Q: What does r²SCAN give for hexagonal B2Nb4SnTe (space group P-6m2, No. 187) (+1.2% uniaxial deformation along [11-20])?
A: The a is 3.424 Å, the cell length c is 13.11 Å, the D_calc is 7.922 g/cc, the mean distance to the closest neighbouring atom is 2.438 Å, the smallest first-neighbour distance of boron is 2.277 Å and the maximum first-shell bond length around boron is 2.300 Å.

Q: What does GGA-PBEsol give for monoclinic ordered FeAl1.5Ga0.5 (space group C2, No. 5) ((001) plane strained biaxially by +1%, remaining dimensions unchanged)?
A: The lowest optical phonon frequency at Γ (imaginary shown as negative) is 106.6 cm^-1.

Q: What does HISS give for monoclinic CaV2O6 (calcium metavanadate) (space group C2/m, No. 12)?
A: The computed bandgap is 5.18 eV.

Task: estimate the r²SCAN result for Be2Zn3CdSe4Te2 (space group P1).
Answer: a 6.988 Å, unit cell dimension b 7.019 Å, cell length c 7.022 Å, D_calc 5.290 g/cc, mean distance to the closest neighbouring atom 2.373 Å and average distance d_avg from Se to the 4 nearest atoms 2.437 Å

Q: What does r²SCAN give for monoclinic Cu3PSSe3 (space group Cm, No. 8)?
A: The conduction-band effective mass is 0.37 m_e.

Task: estimate the r2SCAN+SOC result for Hf2ZrCN2 (space group P3m1).
Answer: density of states within about 0.2 eV of the Fermi energy 0.260 states/eV per atom

Task: estimate the HSE06 result for orthorhombic BaBiCaSi (space group Pmmm, No. 47).
Answer: density of states within about 0.2 eV of the Fermi energy 0.396 states/eV per atom and average Fermi velocity 8.728 10⁵ m/s

Task: estimate the HSE06 result for orthorhombic Ag2LaZn2 (space group Fmmm, No. 69).
Answer: density of states within about 0.4 eV of the Fermi energy 0.577 states/eV per atom

Q: What does GGA-PBEsol give for Nb3Mo3CuAl (space group Pmm2) (remark: doubtful)?
A: The dimensionless electron–phonon coupling λel-ph is 1.300 and the average distance an electron travels between collisions at 300 K is 1.197 nm.

Q: What does GGA-PBEsol give for monoclinic BaBi2O2S3Sr (space group Cm, No. 8)?
A: The vt (polycrystal) is 1.984 km s⁻¹ and the elastic-constant Debye temperature TD is 231.1 K.

Q: What does GGA-PBEsol give for stannite-type copper zinc silicon selenide?
A: The formation energy from the elements is -0.38 eV per atom.

Q: What does HSE06 give for MgSiN2 (space group Cm)?
A: The computed Eg^dir is 3.817 eV.
In experiments on MgSiN2 (Pna21), the smallest direct gap is 6.35 eV (film, optical transmittance).